At the PBEsol level, orthorhombic MgAgO<sub>2</sub> (space group Cmmm) shows a DOS within ~0.4 eV of E<sub>F</sub> of 0.271 states/eV per atom, a shear modulus (VRH average) of 49.20 GPa, an E<sub>VRH</sub> of 131.7 GPa, a Poisson's ratio (Hill) of 0.338, a longitudinal sound velocity v<sub>l</sub> (polycrystalline) of 5.880 km/s and an aggregate shear-wave velocity V<sub>S</sub> of 2.910 km/s.
At the HSE06 level, B substituting for Si in orthorhombic MgSiN2 (space group Pna21) (1 in 8) shows a calculated largest energy gap near the Fermi level of 4.407 eV, a calculated gap between the highest occupied and lowest unoccupied levels of 0.608 eV, a net μ<sub>spin</sub> per cell of 1 μ_B and a largest on-site spin moment of 0.376 μ_B. When undoped MgSiN2 (wurtzite-type superstructure, orthorhombic, Pna21) is measured, the band gap is 5.6 eV (powder, X-ray absorption and emission spectroscopy).
According to LDA, rhombohedral Sc<sub>4</sub>IrPt<sub>2</sub>Zn (space group R-3m) has a DOS within ~0.4 eV of E<sub>F</sub> of 0.626 states/eV per atom.
According to r²SCAN, the (10-10) surface of Fe3Al2Ge (space group P63/mmc) (12.6 Å film) has a calculated band gap of 0.00 eV.